First-principles data

| compound | symmetry | system | functional | result | lab value |
|---|---|---|---|---|---|
| AlB3N2P2 | Pmm2 | - | HSE06@PBE | calculated minimum direct energy gap 1.035 eV | - |
| LuIn2Si | P4/mmm | - | DFT (PBEsol) | volumetric mass density 8.558 g/cm^3; average nearest-neighbor distance 2.984 Å; cell length a 4.220 Å; cell length c 4.714 Å; mean Si-site bond distance (CN = 12) 3.104 Å | - |
| Pb2SnTiO6 | P4/mmm | - | r2SCANh | calculated minimum direct energy gap 2.904 eV | - |
| Ga4Al3Sb3As4 | R3m | - | DFT (PBE) | volumetric mass density 4.603 g/cm^3; average nearest-neighbor distance 2.533 Å; cell length a 4.209 Å; cell length c 72.27 Å; mean Sb-site bond distance (CN = 4) 2.643 Å | - |
| CoIn3 | P42/mnm | -0.75% biaxial strain in the (001) plane | DFT (PBEsol) | (001) out-of-plane strain 0.742 % | - |
| rock-salt AlAs | - | - | DFT (PBE) | V/N 18.7 A^3/atom | AlAs (F-43m): volume 22.67 Å³/atom (diffraction) |
| MgScS2I | I-4m2 | +1.5% biaxial strain in the (001) plane | r2SCAN meta-GGA | strain energy 1.894 meV per atom; mean biaxial stress (tension positive) 0.775 GPa | - |
| bcc In | - | - | r2SCAN+D3(BJ) | V/N 25.7 A^3/atom | In (I4/mmm): volume 26.14 Å³/atom (diffraction) |